| crystal | space group | system | measured | functional | remark | result |
|---|---|---|---|---|---|---|
| hcp Os | - | +3% (11-20) biaxial strain | unstrained Os (P63/mmc): volume 13.99 Å³/atom (diffraction) | PBEsol | - | mean atomic volume 15 Å³ per atom |
| θ-TaN | P-6m2 | -2.4% biaxial strain in the (0001) plane | - | MACE-MPA-0 (machine-learned potential) | without LO-TO splitting | top zone-centre optical mode 495 1/cm |
| Zn2STe | R3m | +1.5% uniaxial strain along [0001] | - | MACE-MPA-0 (machine-learned potential) | - | lowest zone-center optical phonon frequency (negative if imaginary) 52.43 1/cm |
| Ti2IrNiSi2 | P21/m, monoclinic | - | - | RPBE | - | density of electronic states g(E) within roughly 0.4 eV on either side of the Fermi level 0.672 states/eV per atom |